Simulation summary

compound; symmetry; system; measured; method; remark; result
ordered AlAs₀.₄P₀.₆; R3m; -; -; PET-MAD-S 1.6 (machine-learned potential); -; average volume per atom 21.5 A^3/atom
SrScAs; P4/nmm; -; -; GGA-PBEsol; -; "electronic DOS in a window of about ±0.2 eV centered on the Fermi energy 0.844 states/eV per atom; G_VRH 21.71 GPa; modulus of elasticity (Hill average) 49.61 GPa; c11 87.16 GPa; c12 16.01 GPa; c13 10.62 GPa"
zincblende carborundum; -; -; volume = 10.35 Å³/atom (diffraction); GFN1-xTB (tight binding); -; average volume per atom 11.3 A^3/atom
rubidium bisulfide; Cmcm; 6 GPa; -; r²SCAN; without LO-TO splitting; ω_max(Γ) 2728 cm^-1
ZrGe; P63/mmc; -; -; rSCAN; -; "electronic DOS in a window of about ±0.2 eV centered on the Fermi energy 0.158 states/eV per atom; mean Fermi speed 5.335 10⁵ m/s"
ordered Ga₀.₅Al₀.₅N; Pmn2₁; (001) biaxial strain, ε∥ = -4.5%, ε⊥ = 0; -; PET-OMat-S (machine-learned potential); -; "energy relative to the unstrained structure 73.07 meV atom⁻¹; average in-plane stress (tensile positive) -25.58 GPa"
cubic strontium hafnium oxide; -; 10 GPa; SrHfO3 (cubic perovskite, Pm-3m) at ambient pressure: band gap = 6.1 eV; TPSSh; -; calculated band gap Eg 4.82 eV
Y4ScAlN6; C2/m; -; -; DFT-LDA; doubtful: the gap is so narrow that the bands may be inverted; CBM effective mass 0.21 mₑ
ordered Mg₀.₅Cd₀.₅S₀.₂₅Te₀.₇₅; Cm; -; -; r2SCAN+D3(BJ); -; calculated smallest valence-to-conduction band gap at the same k-point 1.736 eV
In₅N₄P; R3m; -0.75% uniaxial deformation along [0001]; -; r²SCAN; -; "cell length a 3.642 angstrom; cell parameter along the c axis 45.13 angstrom; theoretical density 6.353 g/cc; average nearest-neighbor distance ⟨dNN⟩ 2.192 angstrom; shortest N–X distance (X in the first shell) 2.140 angstrom; longest N bond length in the first coordination shell 2.207 angstrom"
CuAu-ordered copper aluminium disulphide; -; -; CuAlS2 (chalcopyrite, I-42d): band gap = 3.49 eV; WC; -; calculated band gap Eg 1.41 eV
Cd2Zn3Se3Te2; R3m; +1% biaxial strain in the (11-20) plane, other dimensions held; -; r²SCAN; without LO-TO splitting; ω_max(Γ) 224 cm^-1
enargite-type copper(I) tetrathiophosphate; -; (010) biaxial strain, ε∥ = -1.5%, ε⊥ = 0; unstrained Cu3PS4 (Pmn21): highest zone-centre phonon = 539 cm⁻¹ (298 K, A' mode, IR and Raman); GGA-PBEsol; without LO-TO splitting; ω_max(Γ) 512 cm^-1
Nb₃S₅Te; Cm; -; -; r2SCAN+D3(BJ); -; average volume per atom 20.8 A^3/atom
YNiRh; P6̄m2; -; -; HSE; without LO-TO splitting; ω_max(Γ) 299 cm^-1
MgPt₆Cu; Fm3̄m; -; -; r²SCAN; -; calculated band gap Eg 0.00 eV